Ag2PdY3 in P4/mmm, #123 by PET-OMat-S (machine-learned potential) (remark: without LO-TO splitting) → maximum zone-center phonon frequency (no LO-TO splitting) 146 cm-1
AgS4Sn2Y in P2/m, #10, +2% uniaxial strain along [001] by r2SCAN (remark: without LO-TO splitting) → maximum zone-center phonon frequency (no LO-TO splitting) 279 cm-1
CuSeO3 (cupric selenite) in P-1, #2, at 8 GPa by CHGNet 0.3.0+D3(BJ) (machine-learned potential) (remark: not the ground state; without LO-TO splitting) → maximum zone-center phonon frequency (no LO-TO splitting) 792 cm-1
BCuRh2Sc in P4/mmm, #123 by PET-OMat-S (machine-learned potential) (remark: without LO-TO splitting) → maximum zone-center phonon frequency (no LO-TO splitting) 601 cm-1
CdMgO4V in Cm, #8 by PET-OMat-S (machine-learned potential) (remark: without LO-TO splitting) → maximum zone-center phonon frequency (no LO-TO splitting) 691 cm-1
1T-SiTe2 in P-3m1, -1% uniaxial strain along [11-20] by optB88-vdW (remark: without LO-TO splitting) → maximum zone-center phonon frequency (no LO-TO splitting) 289 cm-1
Al2Ti in P6_222, #180, on the lattice of TiSi2 by HISS (remark: without LO-TO splitting) → maximum zone-center phonon frequency (no LO-TO splitting) 473 cm-1
B2 CoFe by PET-OMat-S (machine-learned potential) (remark: without LO-TO splitting) → maximum zone-center phonon frequency (no LO-TO splitting) 240 cm-1
YCuHfS4 in Imma by r2SCAN (remark: without LO-TO splitting) → maximum zone-center phonon frequency (no LO-TO splitting) 356 cm-1
Ag2AuF6K3 in C2/m, #12 by r2SCAN (remark: without LO-TO splitting) → maximum zone-center phonon frequency (no LO-TO splitting) 523 cm-1
Al2CuNiPt2Ti2 in P-4m2, #115, -3% uniaxial strain along [001], other dimensions held by PBEsol (remark: without LO-TO splitting) → maximum zone-center phonon frequency (no LO-TO splitting) 363 cm-1
Al2Ga5P3Sb4 in R3m, #160 by PET-OMAD-S (machine-learned potential) (remark: without LO-TO splitting) → maximum zone-center phonon frequency (no LO-TO splitting) 420 cm-1
Cs2CaI4 in I4/mmm, +1.6% biaxial strain in the (001) plane by PBEsol (remark: without LO-TO splitting) → maximum zone-center phonon frequency (no LO-TO splitting) 177 cm-1
LiCuIn2Te4 in I-42m by r²SCAN+D3(BJ)-ATM (remark: without LO-TO splitting) → maximum zone-center phonon frequency (no LO-TO splitting) 350 cm-1
Hf2OTi2 in P4/mmm, #123, +2% uniaxial strain along [110] by HSEsol (remark: without LO-TO splitting) → maximum zone-center phonon frequency (no LO-TO splitting) 509 cm-1
ordered Mg0.25Hg0.125Zn0.625Se in P3m1, #156, +3% uniaxial strain along [11-20] by r2SCAN (remark: without LO-TO splitting) → maximum zone-center phonon frequency (no LO-TO splitting) 333 cm-1
InSiTe4TlZn in I222, #23, +1.5% uniaxial strain along [100] by HSE06 (remark: without LO-TO splitting) → maximum zone-center phonon frequency (no LO-TO splitting) 357 cm-1
Al2O6SiZn in R3, #146 by r2SCAN (remark: without LO-TO splitting) → maximum zone-center phonon frequency (no LO-TO splitting) 768 cm-1
Mo3Ni2 in C2/m, on the lattice of Fe3Ni2 by PET-OMat-S (machine-learned potential) (remark: without LO-TO splitting) → maximum zone-center phonon frequency (no LO-TO splitting) 384 cm-1
AsSbSnZn in R3m, #160 by SevenNet-l3i5 (machine-learned potential) (remark: without LO-TO splitting) → maximum zone-center phonon frequency (no LO-TO splitting) 202 cm-1
NZr6 in P-31m, #162 by PBEsol (remark: without LO-TO splitting) → maximum zone-center phonon frequency (no LO-TO splitting) 507 cm-1
open-framework Si (Si24) in Cmcm, -0.5% biaxial strain in the (010) plane by r2SCAN (remark: without LO-TO splitting) → maximum zone-center phonon frequency (no LO-TO splitting) 540 cm-1 [experiment: unstrained Si (diamond cubic, Fd-3m): highest zone-centre phonon 520 cm⁻¹ (single crystal, micro-Raman)]
ordered Mg0.25Cd0.75O in Cmmm, #65 by r2SCAN (remark: without LO-TO splitting) → maximum zone-center phonon frequency (no LO-TO splitting) 517 cm-1
ordered ZrHf0.75Ti0.25Ge in I-42m, #121 by PBEsol (remark: without LO-TO splitting) → maximum zone-center phonon frequency (no LO-TO splitting) 277 cm-1
TaV5W2 in I4/mmm by PET-MAD-S 1.6 (machine-learned potential) (remark: without LO-TO splitting) → maximum zone-center phonon frequency (no LO-TO splitting) 300 cm-1
NiPdSn in I4/mmm, #139 by MACE-MPA-0 (machine-learned potential) (remark: without LO-TO splitting) → maximum zone-center phonon frequency (no LO-TO splitting) 197 cm-1
PtAu2Cu in Cmmm by HISS (remark: without LO-TO splitting) → maximum zone-center phonon frequency (no LO-TO splitting) 195 cm-1
CuV2O6 (copper(II) metavanadate) in P-1, #2 by r2SCAN (remark: without LO-TO splitting) → maximum zone-center phonon frequency (no LO-TO splitting) 960 cm-1
ordered RbMgAs0.5Sb0.5 in P4mm, #99 by PET-OMat-S (machine-learned potential) (remark: without LO-TO splitting) → maximum zone-center phonon frequency (no LO-TO splitting) 263 cm-1
Au2ZnSiO4 in I-4 by SevenNet-l3i5 (machine-learned potential) (remark: without LO-TO splitting) → maximum zone-center phonon frequency (no LO-TO splitting) 829 cm-1
Mg2O5SnZn2 in R3m, #160 by PBEsol (remark: without LO-TO splitting) → maximum zone-center phonon frequency (no LO-TO splitting) 593 cm-1
Fr2Ga2P2O in C2/m, on the lattice of Fr2Ga2As2O by HSE06 (remark: without LO-TO splitting) → maximum zone-center phonon frequency (no LO-TO splitting) 602 cm-1